DFT results

At the MACE-MPA-0 (machine-learned potential) level, MgAl$_{3}$ (space group Cmmm, no. 65) shows a lowest zone-center optical phonon frequency (negative if imaginary) of 89.10 cm^-1. At the PET-OMat-S (machine-learned potential) level, RuCoNi2Si8 (space group P2/m) shows a lowest zone-center optical phonon frequency (negative if imaginary) of 81.28 cm^-1. At the SevenNet-0 (machine-learned potential) level, KPdIn (space group F$\bar{4}$3m, no. 216) shows a lowest zone-center optical phonon frequency (negative if imaginary) of 87.73 cm^-1. At the SevenNet-0 (machine-learned potential) level, Cr$_{2}$MnAs$_{3}$ (space group P$\bar{3}$m1, no. 164) shows a lowest zone-center optical phonon frequency (negative if imaginary) of 52.71 cm^-1. According to EAM (force field), TiAgAl$_{2}$ (space group P4/mmm, no. 123) (external pressure of 1.5 GPa) (remark: doubtful: it relaxed to a cell whose proportions differ from the given one's by over 8%) has a lowest zone-center optical phonon frequency (negative if imaginary) of 123.8 cm^-1. According to DFT (r2SCAN), YAlO$_{3}$ (space group R32, no. 155) (+2.4% strain along [1$\bar{1}$00], no Poisson relaxation) has a lowest zone-center optical phonon frequency (negative if imaginary) of 120.7 cm^-1. At the SevenNet-l3i5+D3(BJ) (machine-learned potential) level, Cs$_{2}$HfCl$_{3}$I$_{3}$ (space group R3m, no. 160) shows a lowest zone-center optical phonon frequency (negative if imaginary) of 16.82 cm^-1. According to PET-MAD-S 1.6 (machine-learned potential), InGaN$_{2}$ (space group P3m1, no. 156) (+1.5% strain along [1$\bar{1}$00], no Poisson relaxation) has a lowest zone-center optical phonon frequency (negative if imaginary) of 112.1 cm^-1. At the DFT-LDA level, CdZn$_{2}$STe$_{2}$ (space group Cm, no. 8) shows a lowest zone-center optical phonon frequency (negative if imaginary) of 44.05 cm^-1. According to rVV10, Ge$_{2}$Au$_{2}$Te$_{5}$ (space group P$\bar{3}$m1, no. 164) (at the lattice parameters of Ge$_{2}$Sc$_{2}$Te$_{5}$) has a lowest zone-center optical phonon frequency (negative if imaginary) of -99.74 cm^-1. According to MACE-MPA-0 (machine-learned potential), HfZr$_{2}$NbN$_{4}$ (space group R3m, no. 160) has a lowest zone-center optical phonon frequency (negative if imaginary) of 73.73 cm^-1. At the DFT (PBE) level, HfSnSi$_{2}$O$_{8}$ (space group Immm, no. 71) shows a lowest zone-center optical phonon frequency (negative if imaginary) of 66.69 cm^-1. At the PBE+D3 level, Li$_{2}$S (space group Fm$\bar{3}$m, no. 225) (at the lattice parameters of Li$_{2}$Se) shows a lowest zone-center optical phonon frequency (negative if imaginary) of 261.5 cm^-1. According to PET-MAD-S 1.6 (machine-learned potential), CdSiAs$_{2}$ (space group R3m, no. 160) has a lowest zone-center optical phonon frequency (negative if imaginary) of 53.74 cm^-1. According to DFT (PBEsol), TiWTe$_{8}$ (space group P422, no. 89) has a lowest zone-center optical phonon frequency (negative if imaginary) of -34.99 cm^-1. At the PET-OMat-S (machine-learned potential) level, a sheet of ZnH2O2 shows a lowest zone-center optical phonon frequency (negative if imaginary) of 202.5 cm^-1. According to DFT (PBEsol), ilmenite-type ZnSnO$_{3}$ has a lowest zone-center optical phonon frequency (negative if imaginary) of 115.1 cm^-1, a relative permittivity ε$_{r}$ (electronic contribution, averaged over directions) of 4.806 and a long-wavelength index of refraction (isotropic average) of 2.192. According to vdW-DF, a two-dimensional crystal of IrO$_{2}$ (under an in-plane biaxial strain of +0.5%) has a lowest zone-center optical phonon frequency (negative if imaginary) of 397.7 cm^-1. At the DFT (PBE) level, Mo3InTe3 (space group P63/m) shows a lowest zone-center optical phonon frequency (negative if imaginary) of 28.43 cm^-1. At the DFT (PBE) level, NaCl-type HfC ((001)-plane biaxial strain: -3%) shows a lowest zone-center optical phonon frequency (negative if imaginary) of 374.8 cm^-1. According to MACE-MPA-0 (machine-learned potential), CuAu-ordered InGaSb2 (space group P-4m2) (-2.4% uniaxial strain along [100]) has a lowest zone-center optical phonon frequency (negative if imaginary) of 46.68 cm^-1. At the optB88-vdW level, NbSbF (space group R3m) shows a lowest zone-center optical phonon frequency (negative if imaginary) of 59.75 cm^-1. Experiment gives unstrained GeO2 (P42/mnm) an electronic permittivity of 4.4 (along c). Experiment gives unstrained GeO2 (quartz, P3121) a refractive index of 1.735. According to DFT (PBEsol), α-quartz GeO2 (space group P3221) (+1.5% uniaxial strain along [1-100]) has a lowest zone-center optical phonon frequency (negative if imaginary) of 111.3 cm^-1, a relative permittivity ε$_{r}$ (electronic contribution, averaged over directions) of 3.162 and a long-wavelength index of refraction (isotropic average) of 1.778. According to PET-OMAD-S (machine-learned potential), Cd4S2SeTe (space group R3m) has a lowest zone-center optical phonon frequency (negative if imaginary) of 26.74 cm^-1.